| Formula | Symmetry | Case | Functional | Remark | Result | lab value |
|---|---|---|---|---|---|---|
| trigonal ordered Mg₀.₅Zn₀.₅Se | P3m1, no. 156 | Sb substitutional on Se (Sb(Se)) (next to 1 Mg and 3 Zn), 1 of 18 replaced | WC | doubtful: the moment doesn't fit the electron count, so bands are partly filled on this k-mesh | theoretical largest energy gap near the Fermi level 1.042 eV; theoretical gap between the highest occupied and lowest unoccupied levels 0.000 eV | - |
| xieite (FeCr₂O₄) | - | neutral Cr-on-Fe antisite (Cr(Fe)), 42-atom simulation cell | HSE06 | doubtful | theoretical largest energy gap near the Fermi level 2.654 eV | undoped FeCr2O4 (Fddd): band gap 2.5 eV (single crystal, 10 K, optical conductivity onset from reflectivity) |
| trigonal ordered Mg₀.₅Cd₀.₅Se | P3m1, no. 156 | - | HSE06 | - | theoretical largest energy gap near the Fermi level 2.107 eV; theoretical gap between the highest occupied and lowest unoccupied levels 2.107 eV | - |
| trigonal SrSnP₂O₈ | P3̄, no. 147 | - | GW (G₀W₀@r2SCAN) | - | theoretical largest energy gap near the Fermi level 7.000 eV; theoretical gap between the highest occupied and lowest unoccupied levels 7.000 eV | SrSnP2O8 (phase not stated): optical gap 3.76 eV (UV absorption edge, UV-Vis absorption) |
| rhombohedral K₂TlSbCl₆ | R3, no. 146 | - | BLYP | - | theoretical largest energy gap near the Fermi level 2.754 eV; theoretical gap between the highest occupied and lowest unoccupied levels 2.754 eV | - |
| monoclinic GeSe | Cm, no. 8 | neutral Se vacancy (V(Se)) (4-fold site), 30-atom simulation cell | WC | - | theoretical largest energy gap near the Fermi level 0.416 eV; theoretical gap between the highest occupied and lowest unoccupied levels 0.416 eV | undoped GeSe (orthorhombic distorted rocksalt, Pnma): band gap 1.1 eV |
| K2P2O5F2 | C2/c | neutral K vacancy, 44-atom cell | HSE12 | - | theoretical largest energy gap near the Fermi level 7.156 eV; theoretical gap between the highest occupied and lowest unoccupied levels 0.150 eV; total magnetization of the cell 1 Bohr magnetons; maximum spin magnetic moment on a single atom 0.227 Bohr magnetons | - |
| triclinic NaBH₃ | P1̄, no. 2 | Li substitutional on Na (Li(Na)), 1 of 12 replaced | r2SCAN | - | theoretical largest energy gap near the Fermi level 5.265 eV; theoretical gap between the highest occupied and lowest unoccupied levels 5.265 eV | - |